First-principles data

Calculations on AgRhF5 (C2/c) with r²SCAN yield a hole eff. mass (4° from bc-plane normal) of 0.51 m0, a hole effective mass along the b axis of 4.3 m0 and an effective hole mass along a direction tilted 4° from the c axis of 7.0 m0.

In experiments on CoFeCrSi (alloy, Fm-3m), the saturation moment per atom is 0.705 μB (saturation magnetization). Calculations on CoFeCrSi (F4̄3m, cubic) with r²SCAN yield a net magnetization of 0.75 μ_B/atom.

Calculations on GaBiSrO₄ (Cmcm, orthorhombic) with r²SCAN yield a V_zz at the Sr nucleus of -5.81 ×10²¹ V/m², a strontium electric field gradient (EFG) asymmetry parameter of 0.66, a Sr NQCC (absolute value) of 42.9 MHz, a highest NQR transition frequency for Sr of 6.89 MHz, a V_zz at the Bi nucleus of -43.7 ×10²¹ V/m² and a bismuth electric field gradient (EFG) asymmetry parameter of 0.46.

Calculations on OsMgLaO₆ (P312, trigonal) with HSE yield a calculated band gap of 0.74 eV.

Calculations on BiIn₄Mg₅ (P4/mmm, tetragonal) with r²SCAN yield an In-5s N(E_F) per eV per In atom of 0.12, an In-5p N(E_F) per eV per In atom of 0.45, a Bi-6s N(E_F) per eV per Bi atom of 0.021 and a Bi-6p N(E_F) per eV per Bi atom of 0.71.

Calculations on C3H3O3N2Br (P21/m) with r2SCAN+rVV10 yield a mean C Bader volume of 7.9 Å³, a mean H Bader volume of 6.2 Å³, a mean O Bader volume of 14.4 Å³, a mean N Bader volume of 10.4 Å³ and a mean Br Bader volume of 30.8 Å³.

Calculations on MnV₄Si₃ (I4/mcm, tetragonal) with r²SCAN yield an elastic constant C11 of 391 GPa, an elastic constant C12 of 103 GPa, an elastic constant C13 of 80.9 GPa, an elastic constant C33 of 383 GPa, an elastic constant C44 of 96.5 GPa and an elastic constant C66 of 143 GPa.

Calculations on Co₅MnTi₂B₂ (P4/mbm, tetragonal) with r²SCAN yield a bulk modulus B_0 of 211 GPa.